Computed values

At the GGA-PBEsol level, Mg5 Se1 Zn1 (space group No. 123) shows an atomic volume of 21.7 A^3/atom. At the PET-OMAD-S (machine-learned potential) level, herzenbergite (tin monosulfide) (external pressure of 1 GPa) (remark: doubtful: it relaxed to a cell whose proportions differ from the given one's by over 8%) shows an atomic volume of 22.7 A^3/atom. In experiments on SnS (Pnma) at ambient pressure, the volume is 24.54 Å³/atom (diffraction). According to GGA-PBEsol, I2 Se2 Sn3 (space group No. 12) has an atomic volume of 33.4 A^3/atom. At the GGA-PBEsol level, Ca6 S2 Se3 (space group No. 12) shows an atomic volume of 25.9 A^3/atom. According to r2SCAN meta-GGA, Ca2MgNAs (space group P4/mmm) has an atomic volume of 19.2 A^3/atom. At the HSE06 hybrid DFT level, CrWPt10 (space group I4/mmm) (remark: doubtful) shows an atomic volume of 15.0 A^3/atom. At the r2SCAN meta-GGA level, As1 Sc1 Te1 Y1 (space group No. 160) shows an atomic volume of 25.0 A^3/atom. According to r2SCAN meta-GGA, La1 Ni2 P2 (space group No. 139) ((001) plane strained biaxially by -1%) has an atomic volume of 16.0 A^3/atom. Experiment gives unstrained La1 Ni2 P2 (I4/mmm) a volume of 15.47 Å³/atom (diffraction). At the HISS level, Al₂Se₃ (aluminum selenide) (space group No. 9) shows an atomic volume of 25.1 A^3/atom. Measurements on it find a volume of 24.63 Å³/atom (diffraction). At the mBEEF level, Sc3Au2Cu (space group P4/mmm) shows an atomic volume of 18.6 A^3/atom. According to r2SCAN meta-GGA, Al4 N3 P1 (space group No. 156) has an atomic volume of 12.5 A^3/atom. At the r2SCAN meta-GGA level, WSnO4 (space group Pnna) (+2.25% biaxial strain in the (100) plane) shows an atomic volume of 14.2 A^3/atom. Measurements on unstrained WSnO4 (Pnna) find a volume of 13.65 Å³/atom (diffraction). At the PET-MAD-S 1.6 (machine-learned potential) level, Ga2 Mg1 N4 Si1 (space group No. 121) ((001) plane strained biaxially by -3%) shows an atomic volume of 10.7 A^3/atom. According to r2SCAN meta-GGA, β-PbO2 (space group P42/mnm) (-2.4% biaxial strain in the (100) plane) has an atomic volume of 13.9 A^3/atom. Experimentally, unstrained PbO2 (P42/mnm) has a volume of 13.87 Å³/atom (diffraction). At the PET-OMAD-S (machine-learned potential) level, C1 La2 Se1 (space group No. 194) shows an atomic volume of 24.2 A^3/atom. According to r2SCAN meta-GGA, BaPdO3 (space group C2/m) has an atomic volume of 14.9 A^3/atom. According to optB88-vdW, As2 Ca1 La1 Pd2 (space group No. 164) has an atomic volume of 22.0 A^3/atom. At the r2SCAN meta-GGA level, Ca4Pt2FeNiN2 (space group I4/mmm) (+1.6% biaxial strain in the (001) plane) shows an atomic volume of 18.0 A^3/atom. According to DFT-LDA, NiAs-type titanium monoselenide ((112̄0) plane strained biaxially by -2%) has an atomic volume of 15.8 A^3/atom. In the lab, unstrained TiSe (P63/mmc) shows a volume of 17.06 Å³/atom (diffraction). According to r2SCAN meta-GGA, Ti2MoZn (space group Fm-3m) has an atomic volume of 15.5 A^3/atom. At the r2SCAN meta-GGA level, Be1 Cd5 Se2 Te4 (space group No. 156) shows an atomic volume of 31.0 A^3/atom. At the r²SCAN+D3(BJ)-ATM level, Mg1 O6 Sr5 (space group No. 12) ((100) plane strained biaxially by +2%) shows an atomic volume of 16.2 A^3/atom. According to SevenNet-0+D3(BJ) (machine-learned potential), C1 N4 Si2 (space group No. 41) ((001) plane strained biaxially by +0.5%) has an atomic volume of 13.4 A^3/atom. At the r2SCAN meta-GGA level, ordered ZnS₀.₈Te₀.₂ (space group No. 156) (under uniaxial strain of -1% in the [11̄00] direction) shows an atomic volume of 21.2 A^3/atom. According to PBEsol+D3(BJ), Ag2 Cd1 Ge1 S4 (space group No. 82) ((001) plane strained biaxially by +1.5%) has an atomic volume of 21.9 A^3/atom. According to HSE06 hybrid DFT, Hg2 S5 Sn2 Zn1 (space group No. 160) has an atomic volume of 28.0 A^3/atom. At the r2SCAN meta-GGA level, PbGe (space group Pmma) shows an atomic volume of 31.9 A^3/atom. According to DFT-LDA, Ag1 Ga1 (space group No. 166) has an atomic volume of 16.2 A^3/atom. In experiments on Ag1 Ga1 (Pm-3m), the volume is 15.94 Å³/atom (diffraction). At the rVV10 level, Mo1 Pt3 Se2 Te6 (space group No. 156) shows an atomic volume of 25.9 A^3/atom. According to GGA-PBEsol, Au1 Ca4 Cu1 (space group No. 97) ((001) plane strained biaxially by +2%) has an atomic volume of 28.5 A^3/atom. According to DFT-LDA, Sr2ZnAsSb (space group P21/m) has an atomic volume of 29.0 A^3/atom. At the PET-OMat-S (machine-learned potential) level, Cr2GaC (space group C2/m) shows an atomic volume of 11.3 A^3/atom.